Calculated properties

r²SCAN predicts that monoclinic KLaNiN₂ (space group C2/m, monoclinic) (remark: the magnetic order is undecided) has a largest atomic moment of 0.19 μB, a magnetisation of 0.04 T, a size of the spin polarisation at Fermi level of 17 % and a lead of parallel spins over the best other order of 0.0 meV per magnetic atom.
r²SCAN predicts that orthorhombic Ga₂SiO₃ (space group Cmc2₁, orthorhombic) has a formation energy of -1.9 eV per atom.
In the lab, CdTe (phase not stated) shows an ionisation energy of 5.78 eV (p-type, quoted as hole affinity). r²SCAN predicts that orthorhombic CdTe(100) surface (space group Pbca, orthorhombic) has an ionization potential of 5.6 eV.
In the lab, GaN (P63mc) shows a band gap of 3.44 eV (direct). r²SCAN predicts that GaN (space group P42/mnm) has a computed band gap of 2.3 eV.
r²SCAN+rVV10 gives tetragonal CoScVS₄ (space group I4̄2d, tetragonal) a net magnetic moment of 0.1 μB per atom.
r²SCAN predicts that the (10-2) surface of CoGe (space group P21/c) has a surface energy of 1.2 J/m².
r²SCAN gives orthorhombic W₄CrFePtCu (space group Pbcm, orthorhombic) (remark: the magnetic order is undecided) a net magnetic moment of 0.1 μB per atom.
r²SCAN+rVV10 predicts that the (001) surface of CaHg3As6O18Br2 (space group P-1) has a surface energy of 0.1 J/m².
r²SCAN gives triclinic Tl₂Ba₂GeSe₅ (space group P1̄, triclinic) a net magnetic moment of 0.0 μB per atom.
r²SCAN gives monoclinic Na₃BO₃(010) surface (space group P2₁/c, monoclinic) a surface energy of 0.6 J/m².
PBEsol predicts that rhombohedral Ba₃Nb₂Mo₂O₁₂ (space group R3̄m, rhombohedral) has a density of 6.39 g/cm³, an energy above competing phases of 25 meV/atom and a states at Fermi level of 0.24 per eV per atom.
In experiments on Ga2O3 (C2/m), the volume is 10.44 Å³/atom (273 K, diffraction). r²SCAN gives Ga2O3 (space group I23) (no spin) a volume of 12 Å³ per atom.